According to TASK, ordered Ga$_{0.25}$Al$_{0.75}$N [P$\bar{4}$m2, no. 115] (-3.6% biaxial strain in the (110) plane, other dimensions held) has a calculated E$_{g}$ (direct) of 4.576 eV. Experimentally, Ga0.25Al0.75N (alloy, P63mc) has a band gap of 5.2 eV (film, doped, 295 K, photoluminescence). At the r2SCAN level, hexagonal close-packed rhenium (+1.6% uniaxial strain along [1-100]) shows a lowest zone-centre optic mode frequency (negative when imaginary) of 38.37 cm^-1.